DFT results

We ran MACE-MPA-0 (machine-learned potential) on substitutional Cd on the Ti site in a sheet of TiZrTaSe$_{6}$ (1 in every 4 substituted) and found that its substitution energy E$_{sub}$ is 2.9 eV. We ran r²SCAN on PtCu4Ni2 in P-1 and found that its average distance d$_{avg}$ from Cu to the 12 nearest atoms is 2.553 Å. As measured, KCuSe (P63/mmc) has a volume of 24.06 Å³/atom (diffraction). We ran PET-OMAD-S (machine-learned potential) on hexagonal KCuSe in No. 194 and found that its atomic volume is 23 A^3/atom. When trigonal vanadium ditelluride in No. 164 is calculated with HSE, the density of electronic states g(E) within roughly 0.4 eV on either side of the Fermi level is 0.407 states/eV per atom, the spin polarization ratio near the Fermi energy is 39.43 % and the highest spin magnetic moment among all atomic sites is 1.935 Bohr magnetons. We ran r2SCAN+SOC on substitutional As on the P site in hexagonal Zr$_{5}$Sn$_{3}$P in No. 193 (1 in every 4 substituted) (remark: doubtful: it includes the strain energy of another functional's geometry) and found that its substitution energy E$_{sub}$ is 0.6 eV. We ran SevenNet-0 (machine-learned potential) on a neutral Au-on-Zn antisite in tetragonal Ni$_{2}$AuZn in No. 123 (pure-element reservoirs, 32-atom supercell) and found that its ΔE$_{f}$ is 0.8 eV. When a neutral F vacancy (V_F) (3-fold site) in tetragonal UCaLiF8 in No. 82 (supercell size: 33 atoms) is calculated with GGA-PBEsol, the maximum host-atom displacement is 0.849 Å. When substitutional Fe on the Mo site in hexagonal W$_{2}$MoSe$_{2}$Te$_{4}$ in No. 187 (1 in every 4 substituted) is calculated with r2SCAN+rVV10 (remark: doubtful: the moment doesn't fit the electron count, so bands are partly filled on this k-mesh), the net spin magnetic moment per cell is 2.268 Bohr magnetons and the highest spin magnetic moment among all atomic sites is 3.047 Bohr magnetons. When a (0 1 0)-oriented surface of monoclinic In$_{3}$Ga$_{2}$As$_{4}$Sb in No. 8 (8.5-Å-thick slab) is calculated with r²SCAN, the calculated minimum direct band gap is 1.293 eV. When substitutional Ti on the Hf site in tetragonal CaHfIr in No. 129 (1 in every 8 substituted) is calculated with r2SCAN+SOC, the density of electronic states g(E) within roughly 0.4 eV on either side of the Fermi level is 0.846 states/eV per atom. When the (11-20) surface of KIrSe2 in R-3m (7.7 Å film) is calculated with r²SCAN, the valence band maximum below the vacuum level is 3.7 eV. When a free-standing 2D crystal of monoclinic Sn$_{2}$PtS$_{6}$ in No. 12 (layer number N = 1) is calculated with HSE12s, the valence band maximum below the vacuum level is 7.1 eV. When monoclinic Sr$_{2}$IrPtGa$_{4}$ in No. 6 is calculated with r²SCAN, the atomic volume is 22 A^3/atom. We ran HSE on a (1 0 0)-oriented surface of tetragonal ZrCuGeAs in No. 129 (5.5-Å-thick slab) and found that its calculated E$_{gap}$ is 0.0 eV. We ran HSE12 on Pb substituting for Cu in AgCu2PS4 in Pmn21 (1 in 8) and found that its calculated electronic gap between occupied and empty levels is 1.102 eV, its net spin magnetic moment per cell is 1 Bohr magnetons and its highest spin magnetic moment among all atomic sites is 0.226 Bohr magnetons. We ran DFT-LDA on monoclinic In$_{2}$TaNbO$_{8}$ in No. 3 (remark: doubtful: it includes the strain energy of another functional's geometry) and found that its enthalpy of formation is -2.7 eV atom⁻¹. We ran r²SCAN on a neutral Ni monovacancy in tetragonal TaNbCo$_{5}$Ni in No. 123 (32-atom host supercell) and found that its density of electronic states g(E) within roughly 0.4 eV on either side of the Fermi level is 0.810 states/eV per atom. We ran DFT-LDA on substitutional Cu on the Ag site (12-fold site) in orthorhombic Sr$_{2}$Pt$_{5}$Ag$_{5}$ in No. 47 (1 in every 10 substituted) and found that its density of electronic states g(E) within roughly 0.4 eV on either side of the Fermi level is 0.398 states/eV per atom. We ran r²SCAN on substitutional Bi on the In site (site 1 of 2) in c-indium oxide (1 in every 16 substituted) and found that its a is 10.22 Å, its average of the 6 shortest interatomic distances from the doping site is 2.333 Å and its change in average atomic volume is 1.769 %. We ran PBEsol+D3 on monoclinic ordered In$_{0.75}$Ga$_{0.25}$Se in No. 6 (remark: doubtful: it includes the strain energy of another functional's geometry) and found that its enthalpy of formation is -0.5 eV atom⁻¹. We ran r²SCAN on a neutral Sc monovacancy in hexagonal ScTiNi$_{4}$Ga$_{2}$ in No. 187 (32-atom host supercell) and found that its mean radial displacement of the defect's first coordination shell (positive outward) is -0.022 Å and its maximum host-atom displacement is 0.060 Å. We ran HSEsol on a (1 0 0)-oriented surface of orthorhombic Mg$_{2}$ZnO$_{3}$ in No. 36 (9.8-Å-thick slab) and found that its CBM depth below vacuum is 2.5 eV. We ran r²SCAN on substitutional In on the vanadium site in orthorhombic MgVO$_{3}$ in No. 63 (1 in every 6 substituted) and found that its net spin magnetic moment per cell is 4 Bohr magnetons and its highest spin magnetic moment among all atomic sites is 0.758 Bohr magnetons. We ran r²SCAN on a (1 1 0)-oriented surface of tetragonal Ti$_{5}$MoZn$_{4}$ in No. 123 (6.7-Å-thick slab) and found that its average nearest-neighbor distance is 2.665 Å, its geometric slab thickness excluding atomic radii is 4.614 Å and its closest atom–atom distance is 2.615 Å. When a (0 0 1)-oriented surface of monoclinic ordered Mg$_{0.5}$Hg$_{0.5}$O in No. 15 (10.7-Å-thick slab) is calculated with r²SCAN, the valence band maximum below the vacuum level is 6.0 eV. We ran WC on tetragonal Ba$_{4}$CaAg in No. 123 and found that its density of electronic states g(E) within roughly 0.2 eV on either side of the Fermi level is 1.156 states/eV per atom. We ran r2SCAN+SOC on monoclinic Pt$_{8}$AgAu in No. 10 and found that its atomic volume is 16 A^3/atom. We ran DFT-LDA on a neutral N monovacancy (site 3 of 3) in trigonal B$_{6}$N$_{3}$P$_{2}$As in No. 156 (48-atom host supercell) and found that its density of electronic states g(E) within roughly 0.4 eV on either side of the Fermi level is 0.081 states/eV per atom. We ran optB88-vdW on the neutral C interstitial in rhombohedral Ca$_{4}$HfNb$_{3}$N$_{8}$ in No. 166 (32-atom host supercell) and found that its density of electronic states g(E) within roughly 0.4 eV on either side of the Fermi level is 0.239 states/eV per atom. When substitutional Ca on the Y site in cubic strontium yttrium oxide in No. 227 (1 in every 8 substituted) is calculated with r²SCAN, the a is 9.793 Å, the average of the 6 shortest interatomic distances from the doping site is 2.373 Å and the change in average atomic volume is 0.420 %. We ran HSE on monoclinic Mg$_{3}$Au$_{2}$In$_{3}$Ge in No. 8 and found that its atomic volume is 22 A^3/atom. We ran r²SCAN on the (010) surface of TaNbMoP3 in Cm (8.2 Å film) and found that its average nearest-neighbor distance is 2.444 Å, its geometric slab thickness excluding atomic radii is 6.731 Å and its closest atom–atom distance is 2.371 Å.